Simulation summary

Compound & Symmetry & Case & Theory & Remark & Result & observed \\
\hline
Ca$_2$ScMoO$_6$ & C2/m, monoclinic & - & vdW-DF-cx & doubtful & largest spin moment on one atom 0.000 μB & - \\
Ti2Si2O7 & C2/m & +1.5% uniaxial strain along [010] & r2SCAN & doubtful: it relaxed to a cell whose proportions differ from the given one's by over 8% & largest spin moment on one atom 0.903 μB; energy relative to the unstrained cell 0.878 meV/atom; uniaxial stress, positive in tension 1.801 GPa & - \\
Mg2MoInO6 & R3 & - & HSE06 & - & largest spin moment on one atom 0.872 μB & - \\
NpNi2Si2 & I4/mmm & +2.25% biaxial strain in the (110) plane, other dimensions held & r2SCAN & doubtful: the result may have an error that comes from the set-up or the analysis & largest spin moment on one atom 3.542 μB & - \\
C$_6$H$_{16}$CoN$_{10}$O$_8$ & P$\bar{1}$, triclinic & (001) biaxial strain, ε = +3.6% & HSE06+D3 & - & largest spin moment on one atom 2.759 μB & - \\
wolframite-type nickel tungstate & - & (010) biaxial strain, ε = +2% & PBEsol & - & largest spin moment on one atom 1.515 μB; median energy of the optical transitions 3.659 eV; energy relative to the unstrained cell 6.816 meV/atom; mean in-plane stress, positive in tension 5.415 GPa & NiWO4 (P2/c): ordered moment = 2.25 μB (for Ni, by neutron diffraction, on a single crystal) \\
Zn$_3$MnO$_4$ & Pmmm, orthorhombic & - & HSE06 & - & largest spin moment on one atom 4.398 μB & - \\
ScCr2AlO6 & R3 & - & TASK & - & largest spin moment on one atom 3.075 μB & - \\
LiCoCl3 & Cmc21 & spins ferromagnetic & TASK & - & largest spin moment on one atom 2.568 μB & - \\
LaNiO$_6$Br & P312, trigonal & collinear up-up-down state & r2SCAN & - & largest spin moment on one atom 1.645 μB; energy relative to the parallel start -5.498 meV per Ni atom & - \\
vanadium(III) chloride & C2/m, monoclinic & - & r²SCAN+D3(BJ)+SOC & - & largest spin moment on one atom 1.870 μB; largest orbital moment on one atom, in size 0.038 μB & - \\
Sr3PbCu2O6 & P1 & C2 order & SCAN+rVV10 & doubtful & largest spin moment on one atom 0.000 μB & - \\
BaCaIr$_2$O$_8$ & C2, monoclinic & - & HSE06 & - & largest spin moment on one atom 0.525 μB & - \\
Rb$_3$ErV$_2$O$_8$ & P$\bar{3}$m1, trigonal & (11$\bar{2}$0) biaxial strain, ε = +1.2% & HSE06 & not the ground state & largest spin moment on one atom 2.957 μB & - \\
YCoF6 & R-3 & - & HSE06 & - & largest spin moment on one atom 3.340 μB & - \\
Mg$_2$Y$_2$MnS$_6$ & C2/m, monoclinic & - & rSCAN & - & largest spin moment on one atom 4.437 μB & - \\
SrMnSn & P4/nmm, tetragonal & external pressure of 0.5 GPa & PBEsol & - & largest spin moment on one atom 3.598 μB & - \\
β-oxygen & - & - & HSE06+D3(BJ) & - & largest spin moment on one atom 0.828 μB & - \\
ferrous pyrophosphate & C2/m, monoclinic & - & HSE06 & - & largest spin moment on one atom 3.726 μB & - \\
trirutile Ta$_2$VO$_6$ & - & - & SCAN & not the ground state & largest spin moment on one atom 2.451 μB; median energy of the optical transitions 2.740 eV & - \\
Ag$_5$RhPt$_2$ & P3m1, trigonal & - & PBEsol & doubtful & largest spin moment on one atom 0.155 μB & - \\
KGdSSe & R3m, rhombohedral & - & LDA & - & largest spin moment on one atom 6.908 μB & - \\
MgVS$_2$ & C2/m, monoclinic & - & LDA & - & largest spin moment on one atom 2.716 μB & - \\
BaVO3 & Pm-3m & - & LAK & doubtful & largest spin moment on one atom 1.065 μB & - \\
SrFeAlSe$_4$ & P4/nbm, tetragonal & - & PBEsol & - & largest spin moment on one atom 3.436 μB & - \\
OsS2Br12 & C2/m & at 1.5 GPa & LDA & - & largest spin moment on one atom 1.207 μB & - \\
KRuBi$_2$O$_6$ & R3, rhombohedral & (0001) biaxial strain, ε = -2.4% & HSE06 & - & largest spin moment on one atom 2.006 μB & - \\
In$_2$Ga$_2$ZnCuO$_8$ & Pm, monoclinic & [010] axis strained uniaxially by +2% & HSE06 & - & largest spin moment on one atom 0.770 μB & - \\
Rb2MoOCl5 & I4mm & +2% biaxial strain in the (110) plane & LDA & - & largest spin moment on one atom 0.765 μB & - \\
Na$_3$NiO$_2$ & P4$_2$/mnm, tetragonal & AFM, alternating (001) planes & HSE06 & - & largest spin moment on one atom 0.938 μB & - \\
lithium chromium oxide & C2/m, monoclinic & (001) biaxial strain, ε = -0.75% & PBEsol & - & largest spin moment on one atom 2.586 μB; energy relative to the unstrained cell 1.186 meV/atom; mean in-plane stress, positive in tension -2.549 GPa & unstrained LiCrO2 (R-3m): ordered moment = 2.68 μB (for Cr, neutron diffraction) \\
VZr$_3$S$_7$Se & P3m1, trigonal & - & HSE06 & - & largest spin moment on one atom 1.227 μB & - \\